Calculated properties

scheelite LiYF<sub>4</sub>
functional: rVV10
longitudinal sound velocity: 5.74 km s⁻¹
transverse sound velocity v<sub>t</sub>: 2.92 km s⁻¹
θ<sub>Debye</sub>: 421 K

rock-salt TiN (Fm-3m)
functional: HSE06+D3
single-crystal elastic constant C33: 734 GPa
single-crystal elastic constant C44: 194 GPa
single-crystal elastic constant C66: 194 GPa
experiment: C44 = 170 GPa (cubic)

α-Fe2O3 (R-3c)
functional: revTPSS
atomic volume: 9.9 Å³/atom
experiment: volume = 10.06 Å³/atom (diffraction)

CaNb2O6 (Pbcn)
functional: r2SCAN+rVV10
static ε<sub>r</sub>: 18.3
experiment: static permittivity = 22.8 (298 K, component 11, at 5-500 kHz)

CaCu5-type LaNi<sub>5</sub>
functional: PBE+D3
E<sub>form</sub>: -0.27 eV atom⁻¹
experiment: formation enthalpy = -157.8 kJ/mol (298 K, direct reaction calorimetry)

rubidium gold chloride (RbAuCl<sub>4</sub>) (No. 15)
functional: r2SCAN0
unit cell dimension a: 12.419 Å
unit-cell edge length b: 5.884 Å
c: 9.957 Å
β angle: 101.33 degrees
experiment: b = 5.902 Å (crystal structure determination, on the paper's own axes)

rocksalt KI
functional: BEEF-vdW
bulk modulus: 11 GPa
experiment: bulk modulus = 12.2 GPa (NaCl structure, 298 K, from single-crystal elastic constants)

HgCl (I4/mmm)
functional: DFT (PBE)
calculated band gap: 2.87 eV
experiment: band gap = 3.5 eV

RbTiO(AsO4) (Pna21)
functional: revPBE
remark: of the electrons alone, at long wavelengths
index of refraction: 1.92
linear birefringence: 0.0782
experiment: refractive index = 1.9184 (at 633 nm, greatest principal value), size of the birefringence = 0.0782 (at 1064 nm)

lanthanum nickel carbide (LaNiC<sub>2</sub>) (No. 38)
functional: r2SCANh
atomic volume: 13.9 Å³/atom

stephanite (Ag<sub>5</sub>SbS<sub>4</sub>)
functional: LAK
unit cell dimension a: 7.946 Å
unit-cell edge length b: 12.773 Å
c: 9.279 Å
experiment: a = 7.833, b = 12.458, c = 8.527 Å (single crystal, 293 K, single-crystal X-ray diffraction, on the paper's own axes)

wurtzite ZnS
functional: DFT (PBE)
E<sub>form</sub>: -0.81 eV atom⁻¹
experiment: ZnS (β, F-43m): formation enthalpy = -203 kJ/mol

MnAl<sub>2</sub>O<sub>4</sub> spinel (No. 227)
functional: vdW-DF2
bulk modulus: 171 GPa
experiment: bulk modulus = 200 GPa (single crystal, Brillouin scattering)

monoclinic WO2 (P21/c)
functional: revPBE
spin magnetic moment μ<sub>S</sub> on the tungsten atom: 0.00 μB

indium aluminum phosphide (InAlP<sub>2</sub>) (No. 122), on the r2SCAN structure
functional: G₀W₀@r2SCAN, plus r2SCAN's shift by spin-orbit coupling
calculated band gap: 2.55 eV
experiment: Al0.5In0.5P (alloy, F-43m): smallest direct gap = 2.61 eV (film, 6e+17 carriers per cm³, p-type cladding layer in laser structure, photoreflectance)

chalcopyrite AgGaS2 (I-42d)
functional: DFT (PBEsol)
bulk modulus: 72 GPa
experiment: bulk modulus = 60 GPa (isothermal, static compression)

CsVO3 (Pbcm)
functional: B3LYP
remark: it relaxed far from the starting structure
atomic volume: 23.7 Å³/atom
experiment: volume = 19.11 Å³/atom (diffraction)

cesium cadmium gold sulfide (CsCdAuS<sub>2</sub>) (No. 67)
functional: HSE06, corrected for spin-orbit coupling
calculated band gap: 3.06 eV
experiment: CsCdAuS2 (orthorhombic): band gap = 3.06 eV

orthorhombic I, on the r2SCAN+rVV10 structure
functional: evGW0
calculated lowest direct bandgap: 2.38 eV
experiment: band gap = 1.3 eV

GdAl2 (Fd-3m)
functional: r2SCAN+D4
atomic volume: 20.2 Å³/atom

AuTeI (No. 14)
functional: r2SCAN+rVV10, corrected for spin-orbit coupling
E<sub>form</sub>: -0.12 eV atom⁻¹

sulvanite Cu<sub>3</sub>NbSe<sub>4</sub> (No. 215)
functional: r2SCAN+D3
atomic volume: 22.0 Å³/atom

cesium copper zirconium sulfide (CsCuZrS<sub>3</sub>) (No. 63)
functional: rVV10
atomic volume: 24.2 Å³/atom

cesium tin iodide (Cs<sub>2</sub>SnI<sub>6</sub>) (No. 225)
functional: AM05
unit cell dimension a: 11.935 Å
experiment: a = 11.653 Å (powder, diffraction)

wurtzite BeO (No. 186), on the r2SCAN structure
functional: HSE06 hybrid DFT
remark: on the structure from r²SCAN, of the electrons alone, at long wavelengths
index of refraction: 1.71
linear birefringence: 0.0158
experiment: refractive index = 1.72 (hexagonal, at 589 nm), size of the birefringence = 0.014 (single crystal)

thallium silver selenide (TlAgSe<sub>2</sub>) (No. 162)
functional: r2SCAN+D3
E<sub>form</sub>: 0.07 eV atom⁻¹

Tm<sub>2</sub>CdS<sub>4</sub> thiospinel
functional: r2SCAN meta-GGA
atomic volume: 24.5 Å³/atom

tin fluoride (SnF<sub>4</sub>) (No. 139)
functional: vdW-DF3-opt2
unit cell dimension a: 4.113 Å
c: 7.871 Å
experiment: a = 4.05, c = 7.93 Å (tetragonal)

L21 Ni<sub>2</sub>MnGa
functional: r2SCAN+D4
atomic volume: 11.9 Å³/atom

skutterudite PrRu4P12
functional: r2SCAN+rVV10
unit cell dimension a: 8.062 Å
experiment: a = 8.042 Å (filled skutterudite)

wurtzite MgTe
functional: HSE06 hybrid DFT
unit cell dimension a: 4.585 Å
c: 7.431 Å
experiment: a = 4.53, c = 7.34 Å (wurtzite)

wurtzite GaN (No. 186), on the r2SCAN structure
functional: LAK
calculated band gap: 2.72 eV
experiment: band gap = 3.4 eV (wurtzite, optical)